Computed values

Task: estimate the r2SCAN+rVV10 result for ThZnSi [P63/mmc].
Answer: atomic volume 21 Å³ per atom

Q: What does r2SCAN give for MoNbLiO₆ [R3]?
A: The theoretical Eg^dir is 2.60 eV.

Task: estimate the HSE06 result for Cu₃CsO₂ [P3̄m1].
Answer: theoretical Eg^dir 2.93 eV

Task: estimate the DD-RSH-CAM result for Li₂Si₆O₁₃ [P1̄].
Answer: theoretical difference between the lowest direct and fundamental band gaps (E_dir − Eg) in DD-RSH-CAM 0.03 eV

Task: estimate the HSE06 result for TaMg₂LuO₆ [R3].
Answer: formation energy from the elements -3.1 eV atom⁻¹

Q: What does r2SCAN give for Be₂MgN₂ [P3̄m1]?
A: The effective mass of the large electron polaron is 0.843 m_0, the hole large-polaron effective mass is 1.816 m_0, the electron Fröhlich coupling constant α is 1.42, the Eb of the large electron polaron is 150.4 meV, the Fröhlich hole–LO-phonon coupling constant α is 1.78 and the Fröhlich polaron binding energy for holes is 189.7 meV.

Q: What does r2SCAN+D4 give for NbS₂Br₂ [C2/m]?
A: The formation energy from the elements is -1.0 eV atom⁻¹.

Task: estimate the r2SCAN, from the optical spectrum result for Ni₂TlS₂ [I4/mmm].
Answer: Drude plasma frequency 3.43 eV

Q: What does r2SCAN give for AlLi₃P₂ [P4̄m2] (temperature: 600, doping: 20)?
A: The PF(best axis)/PF(polycrystal) for hole doping is 1.35.

Task: estimate the r2SCAN+rVV10 result for ScIrTe [F-43m].
Answer: formation energy from the elements -1.0 eV atom⁻¹

Q: What does GW (G0W0@r2SCAN) give for α-PbO2-type calcium chloride?
A: The theoretical band gap Eg is 9.0 eV.
In the lab, CaCl2 (Pnnm) shows a band gap of 10.5 eV (single crystal, XPS and quantum yield).

Task: estimate the r2SCAN result for antifluorite diberyllium boride [Fm3̄m].
Answer: crystallographic density Dx 2.01 g/cm3, decomposition energy ΔEd (compound minus competing phases) 106 meV atom⁻¹, atomisation energy per atom 4.54 eV atom⁻¹ and D(EF) 0.24 per eV per atom
When Be2B (Fm-3m) is measured, the density is 1.89 g/cm³ (theoretical density).

Q: What does HSE06, of the electrons alone, at long wavelengths give for cubic perovskite MgAgF₃?
A: The optical birefringence is 0.000 and the RI is 1.560.

Task: estimate the r2SCAN result for sodium tetraiodoaluminate [Pmn2₁].
Answer: electronic part of the relative permittivity (εel) 3.36

Task: estimate the r2SCAN result for Ni₂Ba [P2₁/m].
Answer: crystallographic density Dx 4.97 g/cm3, decomposition energy ΔEd (compound minus competing phases) 65 meV atom⁻¹, atomisation energy per atom 3.73 eV atom⁻¹ and D(EF) 0.90 per eV per atom

Task: estimate the r2SCAN result for GaPtSi [F4̄3m].
Answer: total solar absorptance of a smooth, flat surface 34 %, Q_LSP (−ε′/ε″) at 532 nm 0.20, reflectance at 532 nm 45 %, luminous transmittance in daylight (10 nm film) 43 % and difference in %R between polarizations (λ = 532 nm) 0 points

Q: What does r2SCAN+rVV10 give for AgK₃Se₂ [R3̄c]?
A: The formation energy from the elements is -1.0 eV atom⁻¹.

Task: estimate the r2SCAN result for half-Heusler IrHfSb [F4̄3m].
Answer: ε_elec from r2SCAN 14.17

Task: estimate the r2SCAN result for ZnPt₃MgLi [P4mm].
Answer: atomic volume 14 Å³ per atom

Q: What does PBE give for NiAs-type IrSb (compare: mixture)?
A: The DFT-PBE energy gap Eg is 0.00 eV.

Q: What does anisotropic Eliashberg theory in r2SCAN give for Sr2Rh3Ir2B4 [Fmmm]?
A: The Tc within anisotropic Migdal-Eliashberg theory at the r2SCAN level is 13.4 K.

Task: estimate the r2SCAN+D3, for the best-conducting or the mean polarisation result for dibarium nitride [R3̄m].
Answer: interband onset energy (interband ε₂ = 1, best-conducting or average polarisation) 0.34 eV

Q: What does r2SCAN+rVV10 give for PbAu₂Sb [P6̄m2]?
A: The crystallographic density Dx is 12.41 g/cm3, the decomposition energy ΔEd (compound minus competing phases) is 7 meV atom⁻¹, the atomisation energy per atom is 3.43 eV atom⁻¹ and the D(EF) is 0.39 per eV per atom.

Q: What does HSE06 give for TiHfKN₃ [Cmcm]?
A: The theoretical Eg^dir is 2.14 eV and the crystallographic density Dx is 6.10 g/cm3.

Task: estimate the r2SCAN result for vanadium tetraphosphide [C2/c].
Answer: net magnetization 0.0 μB per atom

Task: estimate the r2SCAN result for Ni₂La₂I [Ama2].
Answer: formation energy from the elements -0.8 eV atom⁻¹

Task: estimate the isotropic Eliashberg theory in r2SCAN result for Be₂CuSc [R3̄m].
Answer: superconducting critical temperature Tc (isotropic Migdal–Eliashberg, r2SCAN) 1.0 K

Task: estimate the DD-RSH-CAM with spin-orbit coupling result for Na₂GeSe₃ [Cmc2₁].
Answer: theoretical band gap Eg 3.6 eV
In the lab, Na2GeSe3 (P21/c) shows a band gap of 2.6 eV (absorption edge in optical transmission).

Task: estimate the rev-vdW-DF2 result for Pb2GaI5 [P3m1].
Answer: formation energy from the elements -0.5 eV atom⁻¹

Q: What does r2SCAN give for Ti₂BiTlO₆ [R3m]?
A: The formation energy from the elements is -2.4 eV atom⁻¹.

Q: What does r2SCAN give for HfBaSb₂S₆ [R3]?
A: The crystallographic density Dx is 4.53 g/cm3, the decomposition energy ΔEd (compound minus competing phases) is 112 meV atom⁻¹ and the atomisation energy per atom is 4.25 eV atom⁻¹.

Q: What does r2SCAN+rVV10 give for Si₂O₃F₂ [Cc]?
A: The incompressibility is 21 GPa.